rhombohedral BTO, +3% (0001) biaxial strain, out-of-plane dimension fixed by GW (G0W0 from PBE) => theoretical band gap 4.25 eV; vs expt.: BaTiO3 (P4mm): band gap 3.2 eV (undoped)
tetragonal SnTiO3 by r2SCAN meta-GGA => theoretical band gap 1.17 eV; vs expt.: SnTiO3 (R-3): band gap 1.82 eV (powder, diffuse reflectance)
Ba2SrTi3O9 (Amm2) by AM05 => theoretical band gap 2.03 eV
BaBr2 (Pnma), on the lattice of BaI2 by HSE06@PBE => theoretical band gap 5.06 eV
Zr4Ti3N7 (C2/m) by GGA-PBEsol => theoretical band gap 0.00 eV
GeSSe, 2D form by HSE06 hybrid DFT => theoretical band gap 0.66 eV
Ba2SbTaO6 (Fm-3m), external pressure of 5 GPa by GGA-PBE => theoretical band gap 1.62 eV
SnSi3C2Ge2 (Pm), external pressure of 10 GPa by GGA-PBEsol => theoretical band gap 0.00 eV